compound  symmetry  case  functional  largest spin moment on one atom [μB]  experimental value
MnTi2Ca2O8  No. 12  under biaxial strain of -1% in the (001) plane  r²SCANh  2.570  -
Cr3KAs5O19  No. 8  -  PBE+U  2.440  -
CoSO4  Cmcm  at 3 GPa  hybrid DFT (HSE06)  2.620  CoSO4 (CrVO4 type, Cmcm) at ambient pressure: ordered moment = 3.3 μB (for Co)
CoLuSi3  No. 65  -  DFT (PBE)  0.000  -
GdBiV2O8  I-4m2  -  DFT (r2SCAN)  6.894  -
Pt3Fe3Li8Si2  No. 155  -  DFT (PBE)  2.340  -
Sr2CoTeO6  I4/m  -  PW91+U  2.662  Sr2CoTeO6 (P21/c): ordered moment = 2.25 μB (for Co, 4 K, neutron powder diffraction)
gadolinium monoxide (GdO)  No. 160  -  hybrid DFT (HSE06)  6.954  -